Benchmark for cubic Laves phase ZrMo2

### Transverse speed of sound
| source | value | notes |
|---|---|---|
| expt. | 2.762 km/s | polycrystal, 99.3% dense, ultrasonic |
| PET-OMat-S (machine-learned potential) | 2.55 km/s | calculated |
| PET-OMAD-S (machine-learned potential) | 2.112 km/s | calculated |
| MACE-MPA-0 (machine-learned potential) | 2.694 km/s | calculated |
| GGA-PBEsol | 2.611 km/s | calculated |
| EAM (force field) | 3.218 km/s | calculated |
| r²SCAN | 2.647 km/s | calculated |

### Shear modulus
| source | value | notes |
|---|---|---|
| expt. | 66.1 GPa | longitudinal and transverse sound velocities |
| LDA | 58.3 GPa | calculated |
| r2SCAN+D4 | 61.1 GPa | calculated |
| vdW-DF3-opt2 | 57.9 GPa | calculated |
| PET-OMat-S (machine-learned potential) | 55.43 GPa | calculated |
| r²SCAN | 60.5 GPa | calculated |
| HSE | 68.5 GPa | calculated |
| revPBE | 57.4 GPa | calculated |
| PBE+D3 | 61.4 GPa | calculated |
| rVV10 | 59.6 GPa | calculated |
| GGA-PBEsol | 59.91 GPa | calculated |
| MACE-MPA-0 (machine-learned potential) | 62.04 GPa | calculated |
| GGA-PBE | 57.9 GPa | calculated |
| r2SCANh | 64.8 GPa | calculated |
| BLYP | 46 GPa | calculated |

### Density
| source | value | notes |
|---|---|---|
| expt. | 8605 kg/m³, or 8.605 g/cm³ | C15 Laves, polycrystal, theoretical density from lattice constant, XRD |
| r²SCAN | 8.58 g/cm³ | calculated |
| GGA-PBEsol | 8.8 g/cm³ | calculated |
| GGA-PBE | 8.52 g/cm³ | calculated |

### Volume
| source | value | notes |
|---|---|---|
| expt. | 17.92 Å³/atom | diffraction |
| expt. | 18.20 Å³/atom | diffraction |
| PET-OMat (a learned potential that was trained on PBE), at its own relaxed structure and not DFT's | 18.39 Å³/atom | calculated |
| HSE | 17.92 Å³/atom | calculated |
| LDA | 17.49 Å³/atom | calculated |
| MACE-MPA-0 (a learned potential that was trained on PBE), at its own relaxed structure and not DFT's | 18.33 Å³/atom | calculated |
| LAK | 18.99 Å³/atom | calculated |
| GGA-PBE | 18.38 Å³/atom | calculated |
| PBE0 | 18.03 Å³/atom | calculated |
| r²SCAN | 18.27 Å³/atom | calculated |
| GGA-PBEsol | 17.81 Å³/atom | calculated |
| r2SCAN0 | 18 Å³/atom | calculated |
| MS2 | 18.05 Å³/atom | calculated |
| rVV10 | 18.75 Å³/atom | calculated |
| BEEF-vdW | 18.43 Å³/atom | calculated |
| r2SCAN, at 300 K with vibrations | 18.37 Å³/atom | calculated |

### Formation energy
| source | value | notes |
|---|---|---|
| expt. | -17.4 kJ/mol, or -0.06011 eV/atom | formation enthalpy, powder, high-temperature direct synthesis calorimetry |
| PET-OMATPES (a learned potential that was trained on r2SCAN), at its own relaxed structure and not DFT's | -0.135 eV/atom | calculated |
| LDA | -0.124 eV/atom | calculated |
| r²SCAN | -0.13 eV/atom | calculated |
| HSE | -0.123 eV/atom | calculated |
| GGA-PBE | -0.136 eV/atom | calculated |
| PET-MAD (a learned potential that was trained on r2SCAN), at its own relaxed structure and not DFT's | -0.132 eV/atom | calculated |
| GGA-PBEsol | -0.129 eV/atom | calculated |
| BLYP | -0.16 eV/atom | calculated |
| MS2 | -0.107 eV/atom | calculated |
| RPBE | -0.14 eV/atom | calculated |
| SCAN | -0.138 eV/atom | calculated |
| r2SCANh | -0.129 eV/atom | calculated |
| PBE0 | -0.127 eV/atom | calculated |
| optB88-vdW | -0.138 eV/atom | calculated |

### Superconducting temperature
| source | value | notes |
|---|---|---|
| expt. | 0.13 K | Laves |
| r²SCAN | 0 K | calculated |

### Lattice constant a
| source | value | notes |
|---|---|---|
| expt. | 7.53 Å | MgCu2 type |
| expt. | 7.588 Å | diffraction |
| expt. | 7.596 Å | C15 |
| r2SCAN+D4 | 7.583 Å | calculated |
| GGA-PBE | 7.609 Å | calculated |
| LAK | 7.695 Å | calculated |
| PBE0 | 7.564 Å | calculated |
| MS2 | 7.566 Å | calculated |
| r²SCAN | 7.597 Å | calculated |
| BEEF-vdW | 7.62 Å | calculated |
| SCAN | 7.575 Å | calculated |
| HSE | 7.549 Å | calculated |
| B3LYP | 7.639 Å | calculated |
| LDA | 7.484 Å | calculated |
| optB88-vdW | 7.599 Å | calculated |
| optB86b-vdW | 7.565 Å | calculated |
| GGA-PBEsol | 7.53 Å | calculated |

### Longitudinal speed of sound
| source | value | notes |
|---|---|---|
| expt. | 5733 m/s, or 5.733 km/s | C15 Laves, polycrystal, 0.7% porosity, sample contains 5% Mo, pulse-echo ultrasound |
| MACE-MPA-0 (machine-learned potential) | 5.403 km/s | calculated |
| PET-OMAD-S (machine-learned potential) | 5.099 km/s | calculated |
| EAM (force field) | 6.329 km/s | calculated |
| PET-OMat-S (machine-learned potential) | 5.489 km/s | calculated |
| r²SCAN | 5.68 km/s | calculated |
| GGA-PBEsol | 5.671 km/s | calculated |

### Band gap
| source | value | notes |
|---|---|---|
| expt. | 0 eV | Laves, a metal, no gap |
| LAK | 0.00 eV | calculated |
| AM05 | 0.00 eV | calculated |
| RPBE | 0.00 eV | calculated |
| GGA-PBE | 0.00 eV | calculated |
| vdW-DF-C09 | 0.00 eV | calculated |
| vdW-DF-cx | 0.00 eV | calculated |
| LDA (VWN) | 0.00 eV | calculated |
| WC+SOC | 0.00 eV | calculated |
| r²SCAN | 0.00 eV | calculated |
| GGA-PBEsol | 0.00 eV | calculated |
| r2SCAN+rVV10 | 0.00 eV | calculated |
| LDA | 0.00 eV | calculated |
| WC | 0.00 eV | calculated |
| PBE+rVV10L | 0.00 eV | calculated |

### Bulk modulus
| source | value | notes |
|---|---|---|
| expt. | 200.4 GPa | C15, sample with 5% Mo second phase, 0.7% porosity, ultrasonic velocities |
| PET-OMat-S (machine-learned potential) | 182.9 GPa | calculated |
| r²SCAN | 196 GPa | calculated |
| PBE+D3 | 200 GPa | calculated |
| GGA-PBE | 189 GPa | calculated |
| SCAN | 199 GPa | calculated |
| LDA | 211 GPa | calculated |
| HSE | 208 GPa | calculated |
| MACE-MPA-0 (machine-learned potential) | 166.9 GPa | calculated |
| r2SCAN+D4 | 198 GPa | calculated |
| rVV10 | 187 GPa | calculated |
| GGA-PBEsol | 202.7 GPa | calculated |
| r2SCAN0 | 212 GPa | calculated |
| PET-MAD, Reuss's bound at 300 K, on a structure that the potential relaxed and DFT didn't | 135 GPa | calculated |
| OFR2 | 201 GPa | calculated |